DFT-LDA gives a (110)-oriented film of V2Ga (about 11 Å thick, with tin in place of the outermost gallium) a net spin moment of 0.10 μ_B/atom. HSE06+D3(BJ) predicts that a sheet of Mn2CoO6 (C2/m) (2 layers) (remark: not the ground state) has a net spin moment of 0.78 μ_B/atom. PBEsol+U gives MgMnBi2S4Br2 (C2/m, #12) (remark: not the ground state) a net spin moment of 0.50 μ_B/atom. AM05+U gives Mg4Zn3NiO8 (P3m1, #156) a net spin moment of 0.12 μ_B/atom. HISS predicts that a (100)-oriented surface of BaMnAs2O8 (C2/m, #12) (12.1 Å thick film) (remark: not the ground state) has a net spin moment of 0.14 μ_B/atom. HISS gives Mn2AlSi (I4/mmm) a net spin moment of 1.60 μ_B/atom. DFT (r2SCAN) predicts that the (100) surface of MoCo3 (Pmmn) (6.0 Å film) (remark: doubtful) has a net spin moment of 0.68 μ_B/atom. hybrid DFT (HSE06) gives Rb2VF2Cl4 (C2/m) a net spin moment of 0.11 μ_B/atom. hybrid DFT (HSE06) predicts that the (100) surface of RhNi4Cu4 (I4/mmm) (7.6 Å film) (remark: doubtful: the run may have ended in a false, metastable or unconverged electronic or spin state) has a net spin moment of 0.46 μ_B/atom. PBEsol+SOC predicts that the (100) surface of MgMnSi (P4/nmm) (3.8 Å film) has a net spin moment of 0.94 μ_B/atom. DFT (PBEsol) gives SrRuO3 (SRO) (Imma, #74) a net spin moment of 0.36 μ_B/atom. As measured, SrRuO3 (Pnma) has a net moment of 0.324 μB/atom (roughly, extrapolated to 0 K, by SQUID magnetometry, on a single crystal). DFT (r2SCAN) predicts that a (100)-oriented surface of UFe2Si2 (I4/mmm, #139) (3.9 Å thick film) (remark: doubtful) has a net spin moment of 0.15 μ_B/atom. PBEsol+SOC gives a (0001) film of Fe2Co2Ge (about 12 Å thick (on the ordered crystal's own axes)) a net spin moment of 1.51 μ_B/atom. hybrid DFT (HSE06) gives CoRh2Pd12 (C2/m) (remark: doubtful: the cells may be in different spin or electronic states, so their differences needn't come from the stated change) a net spin moment of 0.66 μ_B/atom. hybrid DFT (HSE06) gives Fe2BiSbO8 (Immm, #71) (remark: not the ground state) a net spin moment of 0.83 μ_B/atom. hybrid DFT (HSE06) predicts that Ni3Fe (R-3m, #166) has a net spin moment of 1.35 μ_B/atom. Experimentally, Ni3Fe (Cu3Au type, Pm-3m) has a saturation moment per atom of 1.2 μB (ordered, approximate). DFT (PBEsol) predicts that the (100) surface of CaVAs2O8 (C2/m) (4.0 Å film) has a net spin moment of 0.08 μ_B/atom. DFT (r2SCAN) predicts that a (110)-oriented film of NiFe (roughly 10 Å in thickness, a {110} face of the cubic parent, outermost iron substituted with manganese) has a net spin moment of 1.97 μ_B/atom. hybrid DFT (HSE06) gives BaSr3Cu2Si4O14 (Cm) a net spin moment of 0.08 μ_B/atom. DFT (PBEsol) gives a (111)-oriented surface of CrCo3 (Pm-3m, #221) (8.0 Å thick film) (remark: doubtful) a net spin moment of 0.34 μ_B/atom. DFT (r2SCAN) gives PdFeCu3Ni2 (P1, #1) a net spin moment of 0.62 μ_B/atom. DFT-LDA predicts that Pu2Pd2In (P4/mbm, #127) (remark: not the ground state) has a net spin moment of 2.12 μ_B/atom. DFT (r2SCAN) predicts that a (100)-oriented surface of Hf4Fe (I4/m, #87) (7.7 Å thick film) has a net spin moment of 0.15 μ_B/atom. DFT (PBEsol) gives rock-salt plutonium monobismuthide (remark: not the ground state) a net spin moment of 2.53 μ_B/atom.